Calculated properties

## trigonal GeSi$_{4}$C$_{4}$Sn (P3m1)
HSE06 hybrid DFT results
calculated VBM–CBM gap: 0.00 eV

## rhombohedral magnesium telluride MgTe (R3m)
TASK results
calculated VBM–CBM gap: 4.58 eV
expt.: MgTe (F-43m): band gap = 3.6 eV

## monoclinic Sr$_{2}$Ge$_{4}$Te$_{5}$S (C2/m)
HSE06 hybrid DFT results
calculated VBM–CBM gap: 1.23 eV

## monoclinic sodium lithium cadmium iodide NaLiCd$_{2}$I$_{6}$ (Cm)
PBEsol+D3 results
calculated VBM–CBM gap: 2.15 eV

## GaPSSe3 (P1), +0.5% biaxial strain in the (001) plane
DFT (PBEsol) results
calculated VBM–CBM gap: 1.34 eV

## monoclinic calcium molybdenum oxide Ca$_{2}$MoO$_{5}$ (C2), under 6 GPa pressure
SCAN results
calculated VBM–CBM gap: 3.36 eV

## tetragonal Ti$_{2}$Rh$_{2}$AsP (P$\bar{4}$m2), at the lattice parameters of Zr$_{2}$Rh$_{2}$AsP
DD-RSH-CAM results
calculated VBM–CBM gap: 1.38 eV

## rhombohedral MgGeN$_{2}$ (R3m), (10$\bar{1}$0) in-plane biaxial strain of +3%, no out-of-plane cell relaxation
N12-SX results
calculated VBM–CBM gap: 1.33 eV
expt.: MgGeN2 (Pna21): band gap = 4.28 eV (film, optical transmittance)

## cubic rubidium lithium indium fluoride Rb$_{2}$LiInF$_{6}$ (Fm$\bar{3}$m)
HSE12 results
calculated VBM–CBM gap: 8.45 eV

## TiNiCuSi2 (I-4m2)
r2SCAN meta-GGA results
calculated VBM–CBM gap: 0.00 eV

## tetragonal intermetallic TiIrAl$_{5}$ (P4/mmm)
OFR2 results
calculated VBM–CBM gap: 0.00 eV

## tetragonal gold gallium selenide AuGaSe$_{2}$ (P$\bar{4}$m2), at the lattice parameters of AgGaSe$_{2}$
r2SCAN meta-GGA results
calculated VBM–CBM gap: 0.00 eV

## tetragonal intermetallic Sc$_{8}$Zr$_{2}$ZnHg (I4/mmm), -1% axial strain in the [110] direction
r2SCAN meta-GGA results
calculated VBM–CBM gap: 0.00 eV

## SiP (R3m)
HSE06 hybrid DFT results
calculated VBM–CBM gap: 0.88 eV
expt.: SiP (Cmc21): band gap = 1.71 eV

## WSTe (R3m), +1% biaxial strain in the (0001) plane
HISS results
calculated VBM–CBM gap: 0.79 eV

## rhombohedral Sr$_{3}$Zn$_{3}$BiAs$_{2}$H$_{3}$ (R3)
HSE06 hybrid DFT results
calculated VBM–CBM gap: 1.82 eV